r2SCAN+U run on monoclinic CoO6Sr2W finished: largest atomic moment = 2.62 μB, magnetisation = 0.00 T, lead of parallel spins over the best other order = -8 meV per magnetic atom [experiment: ordered moment 2.35 μB (powder, for Co, 4 K, neutron diffraction)]
DFT (r2SCAN) run on tetragonal CrNi12Zn3 (space group P4/mmm) finished: largest atomic moment = 2.33 μB, magnetisation = 0.17 T, size of the spin polarisation at Fermi level = 72 %, lead of parallel spins over the best other order = 7 meV per magnetic atom
DFT (r2SCAN) run on tetragonal Co8Fe (space group I4/mmm) finished: largest atomic moment = 2.95 μB, magnetisation = 2.07 T, size of the spin polarisation at Fermi level = 60 %, lead of parallel spins over the best other order = 175 meV per magnetic atom
DFT (r2SCAN) run on TaMnAl (space group Cmcm) finished: largest atomic moment = 2.91 μB, magnetisation = 0.00 T, size of the spin polarisation at Fermi level = 0.00 %, lead of parallel spins over the best other order = -145 meV per magnetic atom
DFT (r2SCAN) run on hexagonal LiMoN2 (space group P63/mmc) (remark: the magnetic order is undecided) finished: largest atomic moment = 0.12 μB, magnetisation = 0.09 T, size of the spin polarisation at Fermi level = 36 %, lead of parallel spins over the best other order = 0.0 meV per magnetic atom
DFT (r2SCAN) run on orthorhombic Mn5Ti4V3 (space group Amm2) finished: largest atomic moment = 2.53 μB, magnetisation = 0.28 T, size of the spin polarisation at Fermi level = 2 %
DFT (r2SCAN) run on perovskite CaO3Rh finished: largest atomic moment = 0.50 μB, magnetisation = 0.21 T, size of the spin polarisation at Fermi level = 100 %, lead of parallel spins over the best other order = 28 meV per magnetic atom
r2SCAN+U+rVV10 run on tetragonal NiO6Ta2 (space group P42/mnm) finished: largest atomic moment = 1.71 μB, magnetisation = 0.00 T, lead of parallel spins over the best other order = -4 meV per magnetic atom [experiment: ordered moment 1.93 μB (for Ni, at 2 K, by neutron diffraction, on a powder)]
r2SCAN+rVV10 run on Li2Ba5Sr4 (space group Pbam) finished: largest atomic moment = 0.19 μB, size of the spin polarisation at Fermi level = 0.00 %
DFT (r2SCAN) run on orthorhombic C4FeSc3 (space group Immm) finished: largest atomic moment = 2.13 μB, magnetisation = 0.00 T, size of the spin polarisation at Fermi level = 0.00 %, lead of parallel spins over the best other order = -23 meV per magnetic atom
r2SCAN+rVV10 run on trigonal CLa16 (space group P3m1) finished: largest atomic moment = 0.19 μB, magnetisation = 0.00 T, size of the spin polarisation at Fermi level = 10 %, lead of parallel spins over the best other order = 37.3 meV per magnetic atom
DFT (r2SCAN) run on orthorhombic BaIrO2 (space group Cmcm) (remark: the magnetic order is undecided) finished: largest atomic moment = 0.15 μB, magnetisation = 0.00 T, size of the spin polarisation at Fermi level = 0.00 %, lead of parallel spins over the best other order = -1 meV per magnetic atom
DFT (r2SCAN) run on GdScO2 (space group R-3m) finished: largest atomic moment = 6.89 μB, magnetisation = 0.00 T, lead of parallel spins over the best other order = -76 meV per magnetic atom
DFT (r2SCAN) run on tetragonal Fe2Si2Th (space group I4/mmm) finished: largest atomic moment = 2.31 μB, magnetisation = 0.00 T, size of the spin polarisation at Fermi level = 0.00 %, lead of parallel spins over the best other order = -43 meV per magnetic atom
DFT (r2SCAN) run on trigonal AlCo6Mn5 (space group P-3m1) (remark: the magnetic order is undecided) finished: largest atomic moment = 2.97 μB, magnetisation = 1.70 T, size of the spin polarisation at Fermi level = 97 %, lead of parallel spins over the best other order = 3 meV per magnetic atom
DFT (r2SCAN) run on PuSi2 (space group P6/mmm) finished: largest atomic moment = 4.96 μB, magnetisation = 0.00 T, size of the spin polarisation at Fermi level = 0.00 %, lead of parallel spins over the best other order = -240 meV per magnetic atom
DFT (r2SCAN) run on cubic B6Ce (space group Pm-3m) (remark: the magnetic order is undecided) finished: largest atomic moment = 0.95 μB, magnetisation = 0.00 T, size of the spin polarisation at Fermi level = 0.00 % [experiment: ordered moment 0.7 μB (CaB6 type, for Ce, 1.3 K)]
DFT (r2SCAN) run on Y4TeS2 (space group R-3m) (remark: the magnetic order is undecided) finished: largest atomic moment = 0.04 μB, magnetisation = 0.02 T, size of the spin polarisation at Fermi level = 49 %, lead of parallel spins over the best other order = 3 meV per magnetic atom
r2SCAN+rVV10 run on rhombohedral NiSb15Si16Te48 (space group R3) (remark: the magnetic order is undecided) finished: largest atomic moment = 1.28 μB, magnetisation = 0.01 T, size of the spin polarisation at Fermi level = 4 %, lead of parallel spins over the best other order = -1 meV per magnetic atom
DFT (r2SCAN) run on monoclinic Cs8F48H8Hg7Mn (space group Cm) (remark: the magnetic order is undecided) finished: largest atomic moment = 2.40 μB, magnetisation = 0.03 T, lead of parallel spins over the best other order = 0.0 meV per magnetic atom
r2SCAN+rVV10 run on triclinic CoGa11Se30 (space group P1) (remark: the magnetic order is undecided) finished: largest atomic moment = 1.89 μB, magnetisation = 0.02 T, lead of parallel spins over the best other order = 0.0 meV per magnetic atom
DFT (r2SCAN) run on tetragonal Sb2SiV4 (space group I4/mcm) finished: largest atomic moment = 1.50 μB, magnetisation = 0.00 T, size of the spin polarisation at Fermi level = 0.00 %, lead of parallel spins over the best other order = -91 meV per magnetic atom
DFT (r2SCAN) run on hexagonal IrMn3Nb2 (space group P63/mmc) finished: largest atomic moment = 3.07 μB, magnetisation = 0.00 T, size of the spin polarisation at Fermi level = 0.00 %, lead of parallel spins over the best other order = -185 meV per magnetic atom
r2SCAN+rVV10 run on La2RhSi (space group R3m) (remark: the magnetic order is undecided) finished: largest atomic moment = 0.09 μB, magnetisation = 0.05 T